Simulation summary

Calculations on monoclinic Ga2Al2N3Sb (space group Cm) with DFT-LDA yield a volume of 14.8 Å³/atom.
Calculations on hexagonal ZrNi6Si4 (space group P-6m2) with MACE-MPA-0 (machine-learned potential) yield a volume of 12.3 Å³/atom.
Calculations on hexagonal LiTaTe2 (space group P6_3/mmc) with DFT-LDA yield a volume of 21.7 Å³/atom.
With HISS, we obtain for Cu2ZnSnS4 (space group I-4) a volume of 20.0 Å³/atom. As measured, Cu2ZnSnS4 (I-4) has a volume of 20.02 Å³/atom (293 K, diffraction).